Relaxed structures from a DFT study of Ir on Mg's site in MgF2 (P42/mnm)

They can include metastable forms and reference structures, such as a clean host or a free molecule. Learned potentials proposed many of the starting structures, and made any amorphous part.

A periodic cell (F128IrMg63, charge -4, atomic moments summing to 0.9 μB), relaxed in r2SCAN:
192
Lattice="-9.2388 -9.2388 0 9.2388 -9.2388 0 0 -9.2388 12.1788" pbc="T T T"
Mg 0.184 -14.133 0.005
Mg -4.759 -13.616 -0.001
F -5.355 -11.546 0.018
Mg -4.882 -9.195 0.011
F 1.468 -3.391 0.003
Mg 2.258 -16.35 1.412
Mg -6.846 -11.486 1.417
Mg -2.348 -16.114 1.496
F -3.765 -14.736 1.511
F -0.844 -12.936 1.522
F 3.728 -12.929 1.527
Mg -2.284 -11.572 1.496
Mg 2.293 -11.585 1.522
Mg 6.979 -11.506 1.494
F 0.915 -10.157 1.519
F 5.486 -10.166 1.542
F -3.665 -10.146 1.539
F -0.881 -8.335 1.526
F 3.69 -8.344 1.509
Mg -2.349 -6.988 1.519
Mg 2.337 -6.909 1.517
F 0.88 -5.596 1.527
F -3.676 -5.531 1.524
F -0.929 -3.753 1.527
F -5.681 -13.129 1.732
F -5.171 -8.014 1.725
F -1.046 -17.433 1.764
F 1.095 -14.603 1.767
F -8.462 -10.483 1.817
Mg -0.03 -18.466 2.953
Mg 4.625 -13.876 3.021
F 6.021 -12.474 3.033
F 3.212 -10.628 3.043
Mg -4.565 -9.239 3.045
Mg 4.612 -9.232 3.037
F 1.41 -7.864 3.038
F -1.39 -6.029 3.041
Mg 0.011 -4.624 3.022
F 1.405 -17.089 3.102
F -3.326 -17.006 3.074
F 3.244 -15.219 3.116
F -1.472 -15.141 3.077
Mg -4.609 -13.911 3.084
Mg -0.005 -13.809 3.079
F -7.799 -12.573 3.121
F -3.203 -12.479 3.051
F 1.378 -12.374 3.107
F -5.944 -10.659 3.069
F -1.381 -10.65 3.054
F 7.749 -10.612 3.1
Mg 0.01 -9.249 3.051
F -3.067 -7.916 3.132
F 3.242 -6.105 3.104
Mg -2.297 -16.17 4.534
Mg 2.319 -16.157 4.528
Mg -6.932 -11.549 4.509
F 0.894 -19.405 4.577
F -0.92 -17.558 4.585
F 3.749 -17.556 4.583
F -3.71 -14.779 4.617
F 0.895 -14.758 4.606
F 5.564 -14.774 4.559
F -5.507 -12.957 4.608
F 8.321 -12.961 4.559
F -0.903 -12.915 4.611
F 3.741 -12.925 4.557
Mg -2.314 -11.553 4.561
Mg 6.914 -11.558 4.552
Mg 2.333 -11.531 4.587
F -3.689 -10.161 4.591
F 5.501 -10.159 4.573
F 0.925 -10.136 4.587
F 3.683 -8.363 4.584
F -0.855 -8.322 4.594
Mg 2.294 -6.96 4.582
Mg -2.26 -6.924 4.587
F 0.885 -5.579 4.568
Mg 0.005 -18.482 6.044
F -1.414 -19.873 6.082
F -3.207 -17.083 6.071
F 1.419 -17.097 6.056
F -6.027 -15.262 6.088
F 3.218 -15.261 6.083
F -1.411 -15.241 6.069
F 7.852 -15.247 6.098
Mg -4.627 -13.866 6.109
Mg 0.009 -13.854 6.105
Mg 4.629 -13.873 6.053
F -7.821 -12.458 6.071
F -3.218 -12.473 6.083
F 1.424 -12.475 6.081
F 6.032 -12.47 6.07
F -6.018 -10.632 6.051
F -1.416 -10.637 6.08
F 3.232 -10.645 6.102
Mg 0.009 -9.25 6.128
Mg -4.615 -9.232 6.075
Mg 4.622 -9.24 6.09
F -3.192 -7.847 6.097
F 1.411 -7.847 6.102
Mg 0.016 -4.611 6.06
F -0.905 -22.149 7.547
F 5.548 -14.785 7.55
F 3.773 -12.948 7.544
Mg -2.319 -20.788 7.599
Mg 2.331 -20.757 7.572
F -3.691 -19.394 7.58
F 0.921 -19.367 7.575
F -5.501 -17.56 7.58
F -0.87 -17.56 7.577
F 3.685 -17.599 7.583
Mg -6.929 -16.165 7.637
Mg -2.279 -16.164 7.583
Mg 2.292 -16.201 7.581
Mg 6.963 -16.182 7.636
F 0.848 -14.866 7.578
F -3.694 -14.772 7.604
F -8.338 -14.747 7.565
F -0.919 -12.957 7.607
F -5.51 -12.921 7.606
Mg -2.335 -11.558 7.604
Mg 2.312 -11.569 7.646
F -3.76 -10.171 7.581
F 0.916 -10.172 7.573
F -0.894 -8.323 7.594
F 1.37 -21.595 9.047
F 1.522 -12.713 8.967
F -1.553 -10.572 9.045
Mg -0.019 -23.026 9.086
F -3.198 -21.715 9.112
F -1.386 -19.883 9.108
F 3.208 -19.864 9.122
Mg -4.585 -18.483 9.127
Mg 0.008 -18.486 9.117
Mg 4.618 -18.475 9.128
F -7.832 -17.087 9.084
F -3.105 -17.138 9.05
F 1.413 -17.108 9.127
F 5.922 -17.013 9.09
F -1.4 -15.272 9.121
F 3.239 -15.336 9.06
F -6.006 -15.216 9.059
F 7.783 -15.147 9.095
Mg -4.615 -13.869 9.142
Mg 0.013 -13.877 9.134
Mg 4.635 -13.911 9.081
F -3.22 -12.478 9.127
F 3.286 -10.67 9.09
Mg -0.004 -9.274 9.258
F 0.682 -10.761 10.184
F 1.104 -23.788 10.399
F 8.195 -17.456 10.413
F -5.267 -17.29 10.445
F 3.587 -13.114 10.451
F -0.854 -22.164 10.642
F 3.72 -22.171 10.635
Mg 2.288 -20.823 10.643
F -3.678 -19.383 10.63
F 0.913 -19.394 10.648
F 5.479 -19.411 10.63
F -0.88 -17.571 10.638
Mg -2.338 -16.215 10.648
Mg 2.34 -16.149 10.645
F -3.686 -14.774 10.637
F 0.875 -14.844 10.644
F 5.48 -14.746 10.649
F -0.943 -13.017 10.631
Mg -2.293 -20.804 10.668
F 3.693 -17.582 10.655
Mg -6.992 -16.223 10.718
Mg 6.9 -16.126 10.67
Mg -2.244 -11.501 10.659
Mg 2.379 -11.504 10.739
F 0.839 -25.297 12.15
Ir -7.478 -18.532 12.117
F 3.252 -24.453 12.17
F -1.529 -24.37 12.173
F -3.078 -21.788 12.175
F 1.426 -21.74 12.176
F -1.376 -19.858 12.173
F 3.196 -19.885 12.172
F 7.743 -19.911 12.171
Mg 0.013 -18.473 12.173
Mg 4.638 -18.502 12.172
F -3.19 -17.135 12.16
F 1.425 -17.091 12.172
F 5.953 -17.053 12.175
F -1.406 -15.3 12.177
F 3.207 -15.23 12.171
Mg -4.609 -13.869 12.172
Mg -0.013 -13.871 12.17
F -3.241 -12.485 12.168

A periodic cell (F128IrMg63, charge -3), relaxed in r2SCAN with forces of up to 0.27 eV/Å left:
192
Lattice="-9.2388 -9.2388 0 9.2388 -9.2388 0 0 -9.2388 12.1788" pbc="T T T"
Mg 0.024 -13.873 0.001
F 1.393 -7.836 0.001
F 5.925 -7.744 0.027
Mg -0.038 -4.455 0.024
F 0.11 -2.313 1.031
Mg -7.096 -11.524 1.434
Mg 7.063 -11.439 1.433
Mg 2.252 -16.231 1.517
Mg -2.333 -16.109 1.534
F -3.733 -14.71 1.523
F 0.935 -14.702 1.542
F -5.562 -12.945 1.528
F -0.894 -12.914 1.511
F 3.706 -12.932 1.516
Mg -2.308 -11.542 1.511
Mg 2.327 -11.533 1.517
F -3.662 -10.122 1.499
F 0.918 -10.138 1.524
F -5.463 -8.285 1.534
F -0.909 -8.348 1.522
F 3.671 -8.332 1.511
Mg -2.283 -6.904 1.516
Mg 2.301 -6.9 1.507
F -3.693 -5.533 1.522
F 0.909 -5.491 1.516
F 5.453 -10.172 1.58
F -1.258 -4.073 1.615
F -0.906 -17.234 1.865
F -7.708 -9.803 1.94
Mg 0.048 -18.433 2.936
F 3.26 -15.23 3.04
Mg -4.656 -13.815 3.046
Mg 0.007 -13.841 3.047
Mg 4.652 -13.83 3.016
F -3.22 -12.439 3.047
F 1.398 -12.428 3.044
F -1.384 -10.64 3.034
Mg -4.627 -9.265 3.028
Mg 4.606 -9.217 3.04
F -3.211 -7.854 3.045
F 1.383 -7.822 3.041
F 3.211 -6.021 3.047
Mg -0.049 -4.634 3.038
F -3.316 -16.997 3.066
F -1.505 -15.073 3.103
F -7.849 -12.504 3.075
F 5.982 -12.396 3.064
F -5.792 -10.811 3.134
F 3.199 -10.62 3.064
F 7.886 -10.627 3.126
Mg 0.003 -9.234 3.055
F -1.339 -6.144 3.11
F 1.363 -16.896 3.158
Mg -2.306 -16.154 4.537
Mg -6.931 -11.537 4.523
Mg 6.931 -11.522 4.539
F 0.944 -19.361 4.591
F 3.72 -17.564 4.563
F -0.927 -17.547 4.607
Mg 2.346 -16.114 4.573
F -3.738 -14.756 4.575
F 5.563 -14.763 4.554
F 0.943 -14.695 4.595
F -5.573 -12.999 4.612
F 3.712 -12.956 4.563
F 8.291 -12.98 4.581
F -0.886 -12.9 4.579
Mg -2.305 -11.537 4.555
Mg 2.316 -11.55 4.57
F -3.651 -10.104 4.583
F 0.921 -10.141 4.577
F 5.529 -10.109 4.579
F -0.919 -8.373 4.6
F 3.673 -8.333 4.578
Mg -2.315 -6.971 4.581
Mg 2.298 -6.92 4.566
F 0.905 -5.529 4.573
Mg 0.015 -18.461 6.046
F 1.383 -21.684 6.076
F -1.37 -19.889 6.083
Mg -4.621 -18.46 6.086
F 6.011 -17.076 6.111
F -3.246 -17.039 6.078
F 1.417 -17.046 6.096
F -6.022 -15.282 6.104
F 3.267 -15.261 6.097
F -1.402 -15.241 6.076
Mg -4.632 -13.875 6.095
Mg 4.657 -13.857 6.064
Mg 0.001 -13.84 6.09
F -3.24 -12.464 6.058
F 1.412 -12.447 6.093
F 6.023 -12.435 6.082
F -6.01 -10.651 6.081
F -1.399 -10.66 6.074
F 3.257 -10.654 6.074
Mg 0 -9.258 6.134
Mg -4.627 -9.241 6.073
F 1.382 -7.826 6.082
F -1.386 -6.045 6.099
Mg -0.006 -4.615 6.077
F -0.912 -22.195 7.607
Mg -2.285 -20.769 7.591
Mg 2.302 -20.788 7.586
F 0.915 -19.375 7.591
F -3.63 -19.329 7.573
F -5.547 -17.586 7.618
F -0.906 -17.575 7.589
F 3.699 -17.569 7.592
Mg -6.952 -16.17 7.624
Mg -2.304 -16.17 7.588
Mg 2.321 -16.159 7.609
Mg 6.96 -16.195 7.635
F -3.704 -14.764 7.609
F 0.925 -14.772 7.59
F 5.579 -14.767 7.585
F -8.317 -14.728 7.589
F -5.542 -12.957 7.611
F -0.925 -12.986 7.594
F 3.724 -13.003 7.566
Mg -2.342 -11.579 7.583
Mg 2.342 -11.549 7.611
F -3.743 -10.157 7.581
F 0.964 -10.144 7.575
F -0.903 -8.344 7.633
F -1.4 -10.649 8.938
F 3.487 -10.804 9.008
Mg 0.007 -23.103 9.134
F -3.176 -21.696 9.097
F 1.384 -21.674 9.116
F -1.374 -19.881 9.125
F 3.187 -19.865 9.099
Mg -4.589 -18.487 9.126
Mg 0.011 -18.474 9.114
Mg 4.602 -18.474 9.118
F -3.201 -17.077 9.115
F 1.413 -17.083 9.117
F 5.973 -17.048 9.121
F -7.942 -16.945 9.098
F -6.005 -15.263 9.126
F -1.371 -15.305 9.084
F 3.245 -15.267 9.122
Mg -4.61 -13.855 9.144
Mg 0.018 -13.878 9.131
Mg 4.664 -13.872 9.1
F -3.236 -12.454 9.109
F 1.449 -12.507 9.087
F 7.846 -15.265 9.153
Mg 0.021 -9.312 9.261
F 1.491 -9.979 10.225
F 0.944 -23.943 10.639
F -0.898 -22.173 10.649
F 3.694 -22.187 10.637
Mg -2.303 -20.79 10.647
Mg 2.323 -20.779 10.646
F 0.921 -19.377 10.645
F 5.443 -19.418 10.579
F 8.164 -17.654 10.649
F -0.904 -17.587 10.634
F -5.474 -17.549 10.616
Mg -2.28 -16.153 10.646
F -3.689 -14.771 10.639
F 0.887 -14.824 10.626
F 5.547 -14.761 10.645
F -0.996 -13.102 10.582
F 3.829 -12.94 10.581
Mg 2.411 -11.559 10.599
F -3.661 -19.368 10.656
F 3.691 -17.572 10.653
Mg -6.954 -16.204 10.671
Mg 2.309 -16.159 10.659
Mg 6.918 -16.19 10.693
Mg -2.208 -11.471 10.656
F 1.701 -12.738 11.978
Ir -0.674 -10.078 12.004
F 5.981 -21.677 12.146
F 1.428 -26.199 12.159
F -1.43 -24.434 12.166
F -3.209 -21.688 12.17
F 1.395 -21.665 12.171
F -5.935 -19.936 12.165
F -1.374 -19.882 12.166
F 3.215 -19.864 12.168
Mg -4.642 -18.46 12.176
Mg 0.006 -18.47 12.174
Mg 4.695 -18.514 12.176
F -3.196 -17.076 12.165
F -1.342 -15.312 12.153
F 3.231 -15.263 12.165
F -5.977 -15.228 12.176
Mg -4.595 -13.844 12.174
Mg 4.586 -13.824 12.172

A periodic cell (F52IrMg25, charge -3), relaxed in r2SCAN with forces of up to 0.35 eV/Å left:
78
Lattice="9.2388 0 -3.0447 0 4.6194 -9.1341 4.6194 9.2388 0" pbc="T T T"
Ir 9.179 5.738 -11.585
Mg 7.003 7.014 -10.713
F 8.37 10.109 -10.62
Mg 11.572 11.549 -10.618
F 10.096 12.892 -10.615
F 10.407 8.57 -10.49
F 7.611 5.215 -10.352
Mg 9.259 4.624 -9.234
Mg 4.576 4.661 -9.137
F 3.188 7.833 -9.117
F 7.809 7.903 -9.069
Mg 4.585 9.214 -9.094
Mg 9.277 9.246 -9.096
F 6.072 10.533 -9.148
F 10.607 10.697 -9.051
F 7.871 12.41 -9.107
F 5.829 6.162 -9.023
F 12.486 12.364 -9.031
F 5.534 3.764 -7.626
F 3.632 5.496 -7.582
F 8.337 5.547 -7.62
Mg 2.074 6.795 -7.556
Mg 6.918 6.917 -7.614
F 5.535 8.331 -7.57
F 10.197 8.332 -7.569
F 3.71 10.102 -7.555
F 8.344 10.107 -7.591
F 12.954 10.091 -7.619
Mg 6.935 11.466 -7.616
Mg 11.57 11.546 -7.561
F 5.527 12.596 -7.298
F 3.272 3.154 -6.095
F 7.801 3.312 -6.097
Mg 4.59 4.63 -6.106
Mg 9.265 4.64 -6.118
F 6.034 6.012 -6.077
F 10.678 6.018 -6.056
F 3.263 7.764 -6.057
F 7.862 7.826 -6.092
Mg 4.618 9.186 -6.051
Mg 9.26 9.235 -6.071
F 10.529 10.716 -6.126
F 6.13 10.453 -6.041
F 1.556 5.88 -5.79
F 12.746 10.189 -4.97
F 5.47 3.682 -4.655
Mg 2.314 2.289 -4.612
Mg 6.955 2.343 -4.551
F 10.208 3.701 -4.646
F 8.409 5.552 -4.611
Mg 6.988 6.896 -4.551
F 5.558 8.266 -4.556
F 10.182 8.317 -4.593
F 8.349 10.106 -4.555
F 0.903 3.653 -4.523
F 3.813 5.545 -4.515
Mg 2.402 6.938 -4.491
Mg 11.589 6.895 -4.51
F 1.467 1.391 -3.106
F 5.949 1.483 -3.101
F 3.278 3.235 -3.133
F 7.458 3.643 -3.148
Mg 4.724 4.585 -3.053
F 6.104 5.956 -3.064
F 7.943 7.79 -3.068
Mg 9.287 4.371 -2.985
F 10.603 5.931 -3.043
F 12.383 7.692 -3.011
F 3.273 7.779 -3.007
Mg 4.691 9.199 -2.96
Mg 9.33 9.21 -3.049
F 5.647 8.178 -1.717
F 3.83 0.946 -1.611
Mg 2.425 2.361 -1.621
F 5.48 3.674 -1.472
F 3.725 5.458 -1.542
Mg 6.982 6.895 -1.52
F 1.717 1.203 -0.373

A periodic cell (F52IrMg25, charge -2, atomic moments summing to 0.9 μB), relaxed in r2SCAN with forces of up to 0.23 eV/Å left:
78
Lattice="9.2388 0 -3.0447 0 4.6194 -9.1341 4.6194 9.2388 0" pbc="T T T"
F 8.361 10.11 -10.681
Mg 6.887 6.981 -10.643
F 10.158 8.324 -10.612
Mg 11.581 11.631 -10.635
F 10.13 13.011 -10.613
F 8.108 5.591 -10.405
F 6.056 10.578 -9.177
F 7.944 12.354 -9.16
Mg 4.557 4.675 -9.106
Mg 9.224 4.674 -9.141
F 5.915 6.116 -9.112
F 3.2 7.815 -9.12
F 7.793 7.924 -9.098
Mg 4.568 9.256 -9.112
Mg 9.258 9.257 -9.131
F 10.628 10.675 -9.13
F 7.761 3.279 -9.037
F 10.563 6.133 -8.86
Ir 0.851 4.824 -8.616
F 5.503 3.745 -7.602
F 8.277 5.578 -7.587
Mg 2.196 6.776 -7.56
Mg 6.892 6.958 -7.612
Mg 11.588 7.025 -7.553
F 5.505 8.35 -7.602
F 10.184 8.438 -7.571
F 3.683 10.143 -7.58
F 8.325 10.154 -7.613
F 12.937 10.17 -7.631
Mg 6.928 11.525 -7.637
Mg 11.529 11.573 -7.581
F 3.854 5.653 -7.525
F 5.254 12.42 -7.363
F 3.215 3.239 -6.11
F 7.811 3.312 -6.092
Mg 4.636 4.646 -6.07
Mg 9.228 4.715 -6.126
F 6.05 6.036 -6.057
F 10.614 6.139 -6.075
F 3.203 7.853 -6.082
F 7.84 7.87 -6.093
Mg 4.603 9.239 -6.073
Mg 9.222 9.286 -6.074
F 10.522 10.755 -6.104
F 6.123 10.508 -6.049
F 12.758 10.192 -4.834
F 10.29 3.963 -4.709
Mg 2.297 2.332 -4.609
Mg 6.926 2.333 -4.564
F 0.901 3.744 -4.569
F 5.522 3.734 -4.568
F 8.335 5.549 -4.567
F 3.73 5.571 -4.552
Mg 6.948 6.959 -4.554
F 5.518 8.318 -4.586
F 10.148 8.387 -4.585
Mg 11.559 6.986 -4.527
F 8.328 10.172 -4.54
F 1.409 1.472 -3.108
F 3.263 3.258 -3.127
Mg 9.302 4.569 -3.074
F 6.101 5.937 -3.085
F 7.961 7.792 -3.083
F 5.957 1.482 -3.036
F 7.803 3.274 -3.042
Mg 4.635 4.662 -3.047
F 10.608 6.027 -3.005
F 3.256 7.839 -3.026
F 12.36 7.797 -3.032
Mg 4.633 9.279 -2.985
Mg 9.27 9.258 -3.03
F 5.699 8.203 -1.875
Mg 2.338 2.431 -1.616
Mg 6.987 6.886 -1.556
F 3.664 0.942 -1.54
F 5.48 3.733 -1.514
F 3.685 5.52 -1.532
F 0.963 1.961 -0.446

A periodic cell (F52IrMg25, charge +3, net moment 2 μB), relaxed in HSE06:
78
Lattice="9.2388 0 -3.0447 0 4.6194 -9.1341 4.6194 9.2388 0" pbc="T T T"
F 8.375 5.478 -10.729
F 10.2 8.263 -10.673
F 10.167 12.931 -10.671
Mg 6.789 7.054 -10.648
F 8.401 10.058 -10.622
Mg 11.411 11.431 -10.528
F 6.045 6.012 -9.169
F 10.626 5.994 -9.198
F 7.87 7.75 -9.17
F 7.815 12.475 -9.155
F 12.457 12.486 -9.186
Mg 4.652 4.619 -9.14
F 1.302 5.915 -9.139
F 3.193 7.821 -9.15
Mg 9.285 9.115 -9.103
Mg 4.594 9.284 -9.15
F 6.003 10.714 -9.147
Ir 4.62 13.856 -9.133
F 10.616 10.579 -9.033
Mg 9.238 4.615 -8.928
F 0.872 3.754 -7.687
F 3.678 5.54 -7.662
F 5.519 8.354 -7.672
F 12.976 10.21 -7.674
F 5.522 3.708 -7.608
Mg 6.917 6.936 -7.597
F 10.17 8.271 -7.572
F 8.376 10.052 -7.618
F 3.687 10.198 -7.646
Mg 7.088 11.434 -7.635
Mg 11.536 11.559 -7.571
F 8.285 5.495 -7.54
Mg 2.464 7.037 -7.513
F 10.609 5.954 -6.159
Mg 4.663 9.285 -6.152
F 6.022 10.7 -6.16
F 3.183 3.253 -6.146
Mg 4.598 4.657 -6.115
F 5.998 6.042 -6.095
F 7.865 7.816 -6.083
Mg 9.265 9.2 -6.063
F 7.841 3.158 -6.019
Mg 9.2 4.572 -6.026
F 3.253 7.903 -6.019
F 10.68 10.604 -6.032
Mg 11.399 6.821 -4.666
Mg 2.327 2.298 -4.607
F 5.488 3.805 -4.56
F 3.693 5.587 -4.607
Mg 2.312 6.929 -4.566
Mg 6.946 6.922 -4.581
F 5.578 8.363 -4.638
F 8.341 10.15 -4.57
Mg 6.776 2.423 -4.543
F 0.887 3.648 -4.504
F 10.176 3.659 -4.532
F 8.343 5.503 -4.506
F 10.185 8.317 -4.516
F 12.993 10.104 -4.49
Mg 4.625 9.242 -3.25
F 3.247 3.279 -3.144
Mg 4.578 4.742 -3.076
F 1.406 1.371 -2.992
F 6.048 1.383 -3.023
F 7.861 3.143 -3.031
Mg 9.269 4.574 -3.028
F 10.67 6.037 -3.028
F 5.993 6.108 -3.009
F 7.818 7.846 -3.009
F 3.237 7.863 -2.98
F 12.558 7.94 -3.04
Mg 9.211 9.239 -3.038
Mg 2.452 2.427 -1.65
F 5.461 3.8 -1.557
F 3.696 0.926 -1.507
F 3.663 5.595 -1.505
Mg 7.074 6.803 -1.53
F 5.489 8.381 -1.449

A periodic cell (F52IrMg25, charge +2, net moment 1 μB), relaxed in HSE06 with forces of up to 0.12 eV/Å left:
78
Lattice="9.2388 0 -3.0447 0 4.6194 -9.1341 4.6194 9.2388 0" pbc="T T T"
F 8.353 5.501 -10.687
Mg 6.838 7.012 -10.652
F 10.183 8.29 -10.667
F 10.159 12.938 -10.665
F 8.374 10.093 -10.635
Mg 11.469 11.48 -10.576
F 6.04 6.014 -9.157
F 10.631 6.004 -9.17
F 7.859 7.786 -9.157
F 12.457 12.475 -9.159
Ir 0.003 4.618 -9.133
Mg 4.641 4.619 -9.138
F 1.353 5.962 -9.141
F 3.198 7.821 -9.144
Mg 9.272 9.162 -9.115
Mg 4.601 9.263 -9.144
F 10.629 10.605 -9.079
F 6.007 10.686 -9.142
F 7.82 12.47 -9.146
Mg 9.239 4.615 -8.995
F 5.524 8.344 -7.652
F 12.964 10.182 -7.652
F 0.891 3.731 -7.641
F 5.524 3.707 -7.609
F 3.694 5.537 -7.643
F 8.307 5.51 -7.567
Mg 6.923 6.934 -7.602
F 10.165 8.293 -7.589
F 8.362 10.092 -7.618
F 3.696 10.176 -7.634
Mg 7.032 11.47 -7.625
Mg 11.54 11.555 -7.587
Mg 2.4 6.99 -7.55
F 3.196 3.24 -6.125
Mg 4.606 4.644 -6.104
F 6.009 6.031 -6.093
F 10.623 5.985 -6.126
F 7.854 7.827 -6.085
F 3.239 7.872 -6.053
Mg 9.258 9.213 -6.074
Mg 4.646 9.264 -6.132
F 10.667 10.617 -6.053
F 6.021 10.674 -6.131
F 7.842 3.183 -6.047
Mg 9.217 4.594 -6.046
Mg 2.323 2.302 -4.591
Mg 6.833 2.386 -4.553
F 5.501 3.764 -4.561
F 3.698 5.564 -4.59
Mg 2.312 6.929 -4.567
Mg 6.94 6.924 -4.576
Mg 11.462 6.867 -4.63
F 5.556 8.348 -4.611
F 8.339 10.15 -4.57
F 0.899 3.675 -4.525
F 10.167 3.681 -4.543
F 8.338 5.514 -4.526
F 10.169 8.321 -4.536
F 12.973 10.125 -4.535
Mg 4.624 9.242 -3.182
F 3.235 3.253 -3.1
Mg 4.591 4.695 -3.064
F 1.406 1.383 -3.019
F 6.043 1.388 -3.032
F 7.856 3.172 -3.036
Mg 9.262 4.595 -3.034
F 10.665 6.036 -3.034
F 6.004 6.072 -3.022
F 7.822 7.844 -3.021
F 3.232 7.853 -3.008
F 12.51 7.896 -3.04
Mg 9.222 9.238 -3.041
Mg 2.395 2.379 -1.603
F 3.704 0.92 -1.513
F 5.488 3.765 -1.543
F 3.68 5.568 -1.511
Mg 7.023 6.847 -1.526
F 5.509 8.358 -1.49

A periodic cell (F52IrMg25, charge +1), relaxed in HSE06 with forces of up to 0.12 eV/Å left:
78
Lattice="9.2388 0 -3.0447 0 4.6194 -9.1341 4.6194 9.2388 0" pbc="T T T"
Mg 6.884 6.97 -10.654
F 10.167 8.312 -10.657
F 10.149 12.941 -10.656
F 8.336 5.518 -10.639
F 8.35 10.117 -10.645
Mg 11.504 11.509 -10.615
Mg 4.628 4.622 -9.135
F 1.419 6.029 -9.137
F 6.03 6.018 -9.144
F 10.637 6.013 -9.15
F 3.217 7.836 -9.139
F 7.849 7.812 -9.144
Mg 9.256 9.2 -9.123
Mg 4.612 9.255 -9.141
F 10.632 10.623 -9.106
F 6.014 10.666 -9.138
F 7.827 12.466 -9.139
F 12.456 12.465 -9.143
Mg 9.239 4.617 -9.047
F 0.905 3.715 -7.593
F 5.525 3.709 -7.61
F 3.707 5.535 -7.623
F 8.319 5.52 -7.584
Mg 6.925 6.932 -7.606
Mg 2.361 6.964 -7.579
F 5.531 8.34 -7.634
F 10.158 8.312 -7.6
F 8.346 10.122 -7.615
F 3.703 10.16 -7.622
F 12.956 10.165 -7.637
Mg 6.982 11.508 -7.618
Mg 11.542 11.553 -7.6
F 3.21 3.229 -6.106
F 7.84 3.202 -6.069
Mg 4.614 4.632 -6.096
Mg 9.229 4.607 -6.063
F 6.016 6.025 -6.09
F 10.631 6.004 -6.107
F 7.847 7.833 -6.088
F 3.232 7.854 -6.07
Mg 9.248 9.225 -6.082
Mg 4.634 9.251 -6.115
F 10.652 10.629 -6.072
F 6.023 10.656 -6.109
Mg 2.32 2.305 -4.578
Mg 6.878 2.351 -4.561
F 5.516 3.737 -4.563
F 10.161 3.698 -4.557
F 3.704 5.545 -4.577
Mg 2.312 6.929 -4.567
Mg 6.938 6.925 -4.572
Mg 11.503 6.894 -4.598
F 5.544 8.337 -4.594
F 10.156 8.322 -4.555
F 8.337 10.149 -4.568
F 12.956 10.144 -4.586
F 0.907 3.693 -4.541
F 8.332 5.518 -4.544
F 3.231 3.234 -3.072
Mg 4.606 4.657 -3.054
Mg 4.624 9.24 -3.131
F 1.407 1.392 -3.035
F 6.037 1.391 -3.04
F 7.85 3.191 -3.04
Mg 9.251 4.602 -3.038
F 6.014 6.045 -3.034
F 10.646 6.021 -3.039
F 3.226 7.845 -3.028
F 7.833 7.84 -3.034
F 12.445 7.829 -3.039
Mg 9.235 9.236 -3.043
Mg 2.358 2.347 -1.563
F 3.714 0.917 -1.522
F 5.514 3.739 -1.534
F 3.695 5.545 -1.52
Mg 6.981 6.885 -1.524
F 5.529 8.337 -1.541
Ir 0.005 0 -0.001

A periodic cell (F52IrMg25, net moment 1 μB), relaxed in HSE06 with forces of up to 0.18 eV/Å left:
78
Lattice="9.2388 0 -3.0447 0 4.6194 -9.1341 4.6194 9.2388 0" pbc="T T T"
Mg 6.885 6.966 -10.622
F 10.152 8.317 -10.643
F 8.359 10.13 -10.647
Mg 11.52 11.532 -10.622
F 10.156 12.954 -10.639
F 8.211 5.631 -10.34
Mg 4.608 4.628 -9.131
Mg 9.215 4.639 -9.058
F 10.654 6.018 -9.12
F 1.448 6.057 -9.139
F 5.932 6.079 -9.096
F 3.221 7.845 -9.136
F 7.781 7.911 -9.096
Mg 9.238 9.223 -9.118
Mg 4.617 9.255 -9.14
F 10.632 10.625 -9.113
F 6.023 10.653 -9.146
F 12.46 12.435 -9.113
F 7.834 12.46 -9.145
F 5.526 3.711 -7.615
F 3.689 5.521 -7.604
Mg 2.332 6.949 -7.585
Mg 6.915 6.939 -7.603
F 10.145 8.319 -7.605
F 5.517 8.351 -7.614
F 12.952 10.149 -7.632
F 3.701 10.159 -7.622
F 8.347 10.16 -7.602
Mg 6.949 11.54 -7.627
Mg 11.544 11.545 -7.598
F 0.91 3.712 -7.524
F 8.312 5.532 -7.545
F 3.221 3.221 -6.098
F 7.837 3.207 -6.074
Mg 4.621 4.621 -6.093
Mg 9.24 4.603 -6.067
F 6.016 6.018 -6.088
F 10.641 6.003 -6.097
F 7.847 7.84 -6.09
F 3.222 7.855 -6.081
Mg 9.242 9.237 -6.084
Mg 4.623 9.255 -6.111
F 10.642 10.637 -6.08
F 6.026 10.651 -6.104
F 12.953 10.146 -4.654
Mg 2.319 2.312 -4.58
Mg 6.914 2.317 -4.552
F 5.516 3.698 -4.576
F 10.162 3.698 -4.556
F 3.718 5.538 -4.573
F 8.346 5.507 -4.564
Mg 2.312 6.929 -4.567
Mg 6.948 6.918 -4.576
Mg 11.532 6.909 -4.592
F 5.551 8.325 -4.633
F 10.174 8.337 -4.574
F 8.337 10.146 -4.563
F 0.911 3.708 -4.545
F 1.403 1.422 -3.065
F 3.23 3.233 -3.064
Mg 4.625 4.635 -3.06
F 6.082 5.946 -3.082
F 3.209 7.84 -3.058
F 7.931 7.778 -3.082
Mg 4.648 9.218 -3.119
F 6.029 1.397 -3.033
F 7.84 3.204 -3.032
Mg 9.246 4.602 -3.038
F 10.642 6.013 -3.042
F 12.414 7.801 -3.038
Mg 9.255 9.229 -3.047
F 5.652 8.226 -1.839
Mg 2.342 2.325 -1.556
Mg 6.978 6.891 -1.556
F 3.707 0.903 -1.539
F 5.504 3.727 -1.531
F 3.711 5.54 -1.534
Ir 4.622 9.234 -0.007
